Calculated properties

CuTaS3 (space group Amm2) | GGA-PBEsol | DOS within ~0.2 eV of E_F 0.411 states/eV per atom
Li4CuInSn2 intermetallic (space group R-3m) | PET-MAD-S 1.6 (machine-learned potential) | atomic volume 17.3 Å3/atom
Ga4PAsSb2 (space group Cm), (001)-plane biaxial strain: -1.6% | GGA-PBEsol | total energy per atom referenced to zero strain 4.798 meV/atom | average in-plane stress (tensile positive) -1.977 GPa
IrRhCo2 intermetallic (space group R-3m) | LDA (remark: doubtful: it includes the strain energy of another functional's geometry) | enthalpy of formation 0.13 eV/atom
Bi4O3S3 (space group C2) | r2SCAN+D3(BJ)-ATM | hole eff. mass (directional harmonic avg.) 0.719 m₀
tantalum carbide (space group P63/mmc), starting model isostructural with NiAs | r²SCAN | atomic volume 11.7 Å3/atom [experiment: TaC (Fm-3m): volume 11.04 Å³/atom (diffraction)]
PtCoNi6 intermetallic (space group P4/mmm) | PET-OMat-S (machine-learned potential) (remark: without LO-TO splitting) | highest optical phonon frequency at Γ 270 1/cm
tetragonal yttrium oxychloride, +3.38% shear deformation between [001] and [100] | GW (G0W0 from PBE) | calculated direct band gap 6.844 eV
SnSiO4 (space group P21), (001)-plane biaxial strain: +2% | MACE-MPA-0+D3(BJ) (machine-learned potential) | atomic volume 18.2 Å3/atom
cadmium zinc telluride (Cd2ZnTe3) (space group Cm), +1% [001] uniaxial strain, lateral dimensions fixed | BLYP+D3 | calculated band gap E_g 0.54 eV
TaNbP2 (space group Imm2), Imm2 order with 33% unlike pairs | SevenNet-0 (machine-learned potential) | enthalpy of formation -0.93 eV/atom
BiGa3Se2Te4 (space group R3m), lattice parameters set to BiSb3Se2Te4 values | rev-vdW-DF2 | DOS within ~0.2 eV of E_F 0.351 states/eV per atom
pyrochlore lutetium hafnate (space group Fd-3m) | r2SCAN+rVV10 | ν_VRH 0.270 | polycrystalline longitudinal elastic wave velocity v_l 5.788 km s⁻¹ | transverse wave speed c_T in a polycrystalline solid 3.251 km s⁻¹ | θ_D from the mean sound velocity 463.6 K
spinel AlV2O4 (space group Fd-3m), initial structure: Imma | WC (remark: not the ground state) | magnetic moment per atom 0.57 Bohr magnetons per atom
Sn2Ge5S7 (space group C2/m) | PET-OMAD-S (machine-learned potential) | atomic volume 20.5 Å3/atom
wurtzite indium phosphide (space group P63mc), +4.5% [0001] uniaxial strain, lateral dimensions fixed | r²SCAN | lowest optical-branch frequency at the BZ center (negative for an imaginary mode) 58.56 1/cm